Calculated properties

FeTi [Pm-3m] by PBE (remark: without LO-TO splitting) -> highest phonon wavenumber at q = 0 (without LO–TO splitting) 242 cm^-1
HgZnSeTe [R3m] by Stillinger-Weber (force field) (remark: without LO-TO splitting) -> highest phonon wavenumber at q = 0 (without LO–TO splitting) 306 cm^-1
Ta3VS10 [Pm] by PBEsol (remark: without LO-TO splitting) -> highest phonon wavenumber at q = 0 (without LO–TO splitting) 607 cm^-1
rock-salt CsCl [Fm-3m], +1% uniaxial strain along [111] by PBEsol (remark: without LO-TO splitting) -> highest phonon wavenumber at q = 0 (without LO–TO splitting) 98 cm^-1 [experiment: CsCl (Pm-3m): highest zone-centre phonon 101 cm⁻¹ (film, far-infrared transmission)]
SnSrK2Cl6 [P4/mmm] by MACE-MPA-0 (machine-learned potential) (remark: without LO-TO splitting) -> highest phonon wavenumber at q = 0 (without LO–TO splitting) 263 cm^-1
Cd2HgS3 [P3m1], +2% biaxial strain in the (0001) plane by Stillinger-Weber (force field) (remark: without LO-TO splitting) -> highest phonon wavenumber at q = 0 (without LO–TO splitting) 366 cm^-1
Co4MoTi [R-3m] by MACE-MPA-0 (machine-learned potential) (remark: without LO-TO splitting) -> highest phonon wavenumber at q = 0 (without LO–TO splitting) 350 cm^-1
HfZrN2F2 [P-4m2], +2% uniaxial strain along [110] by PBEsol (remark: without LO-TO splitting) -> highest phonon wavenumber at q = 0 (without LO–TO splitting) 650 cm^-1
ZrSiC2 [R3m] by PBE (remark: without LO-TO splitting) -> highest phonon wavenumber at q = 0 (without LO–TO splitting) 748 cm^-1
CuMgO2 [P-6m2] by MACE-MPA-0 (machine-learned potential) (remark: without LO-TO splitting) -> highest phonon wavenumber at q = 0 (without LO–TO splitting) 496 cm^-1
PbTiCa2O6 [P4/mmm] by SevenNet-0 (machine-learned potential) (remark: without LO-TO splitting) -> highest phonon wavenumber at q = 0 (without LO–TO splitting) 795 cm^-1
PdSb2 (palladium diantimonide) [Pa-3] by MACE-MPA-0 (machine-learned potential) (remark: without LO-TO splitting) -> highest phonon wavenumber at q = 0 (without LO–TO splitting) 177 cm^-1
C15 Al2Ca by PBEsol (remark: without LO-TO splitting) -> highest phonon wavenumber at q = 0 (without LO–TO splitting) 360 cm^-1
MgZnCl4 [C2/m], -1.6% biaxial strain in the (100) plane by PBE+D3(BJ) (remark: without LO-TO splitting) -> highest phonon wavenumber at q = 0 (without LO–TO splitting) 338 cm^-1
titanium(IV) oxide-II [Pbcn] by PBEsol (remark: without LO-TO splitting) -> highest phonon wavenumber at q = 0 (without LO–TO splitting) 806 cm^-1 [experiment: TiO2 (P42/mnm): highest zone-centre phonon 828 cm⁻¹ (300 K, polarised Raman)]
L12 trinickel silicide by WC (remark: without LO-TO splitting) -> highest phonon wavenumber at q = 0 (without LO–TO splitting) 330 cm^-1